Simulation summary

tetragonal Al1 Cu2 In3 Y6 (#107) by DFT-PBEsol -> B0 69 GPa
monoclinic Mo1 Re1 S6 Ti1 (#8), at p = 4.5 GPa by r2SCAN+D3(BJ) -> lowest ω_opt(Γ) (< 0 if imaginary) 122.9 cm⁻¹
rhombohedral La1 Sb1 Te1 Y1 (#160) by rev-vdW-DF2 -> average DOS within approximately ±0.2 eV of the Fermi level 0.412 states/eV per atom, average Fermi velocity 6.510 10⁵ m/s
rhombohedral Be1 Se5 Zn4 (#160) by PET-OMAD-S (machine-learned potential) -> V/N 21 Å³ per atom
monoclinic ordered Sn0.1Si0.3Ge0.6 (#8), +2.25% [010]/[100] shear strain by DFT-PBEsol -> strain-induced change in total energy 1.376 meV atom⁻¹, shear stress 0.855 GPa
rhombohedral C2 W1 (#166) by DFT-r2SCAN -> formation energy from the elements 1.2 eV atom⁻¹
pyrochlore Lu2V2O7, at p = 12 GPa by LDA+U -> maximum spin magnetic moment on a single atom 0.997 μ_B; vs experiment: Lu2V2O7 (Fd-3m) at ambient pressure: ordered moment = 0.97 μB (powder, for V, 5 K, SQUID saturation moment per V)
orthorhombic Bi3 Ga3 In1 P1 (#38) by DFT-r2SCAN -> calculated density 6.694 g/cm³, mean distance to the closest neighbouring atom 2.628 angstrom, lattice constant a 4.388 angstrom, lattice parameter b 8.841 angstrom, c 12.56 angstrom, mean Bi-site bond distance (CN = 4) 2.778 angstrom
rhombohedral Cd5 S2 Se2 Te1 (#160) by DFT-PBEsol -> average DOS within approximately ±0.2 eV of the Fermi level 0.157 states/eV per atom
Zn2SSe (P3m1), at 1 GPa by LDA+U -> V/N 19 Å³ per atom
Sr2AgAs (R-3m) by B1WC -> calculated VBM–CBM gap 1.0 eV
cubic Ag1 In1 Sc1 Y1 (#216) by SevenNet-l3i5 (machine-learned potential) -> formation energy from the elements -0.4 eV atom⁻¹